Computed values

Within optB86b-vdW, α-GeSe (space group Pnma) is found to have a ΔEf of -0.25 eV per atom. In experiments on it, the formation enthalpy is -50.3 kJ/mol, or -0.26066 eV/atom (298.15 K).
Within PET-OMATPES (a learned potential that was trained on r2SCAN), at its own relaxed structure and not DFT's, Y5Si3 (space group P63/mcm) is found to have a ΔEf of -0.79 eV per atom.
Within r2SCAN+D4, CsCuS₃Zr (space group Cmcm, #63) is found to have a ΔEf of -1.50 eV per atom.
Within r2SCAN+D4, CsCl-type GaRu is found to have a ΔEf of -0.35 eV per atom. When it is measured, the formation enthalpy is -70.8 kJ/mol (powder, high-temperature direct synthesis calorimetry).
Within PBEsol, LaPt (space group Cmcm, #63) is found to have a ΔEf of -1.10 eV per atom. When it is measured, the formation enthalpy is -199 kJ/mol (298 K, high temperature calorimetry).
alamosite (O₃PbSi) was studied in vdW-DF3-opt2, where its ΔEf equals -2.30 eV per atom. In the lab, it shows a formation enthalpy of -273.83 kcal/mol, or -2.3749 eV/atom (alamosite).
Within PBE0, Sc2Al (space group P63/mmc) is found to have a ΔEf of -0.37 eV per atom.
I₄SeTl₆ (space group P4/mnc, #128) was studied in PBE, where its ΔEf equals -0.60 eV per atom. Experimentally, it has a formation enthalpy of -609.7 kJ/mol (298 K, EMF).
AlAs was studied in r2SCAN0, where its ΔEf equals -0.70 eV per atom. As measured, it has a formation enthalpy of -27.8 kcal/mol (298 K).
Within PBEsol, Ba₃Se₇Th (space group Imm2, #44) is found to have a ΔEf of -1.66 eV per atom.
CoF₃Rb (space group Pm3̄m, #221) was studied in PBEsol, where its ΔEf equals -2.14 eV per atom.
Within PET-OMATPES (a learned potential that was trained on r2SCAN), at its own relaxed structure and not DFT's, GeIr (space group Pnma, #62) is found to have a ΔEf of -0.35 eV per atom. Measurements on it find a formation enthalpy of -66.21 kJ/mol (direct synthesis calorimetry).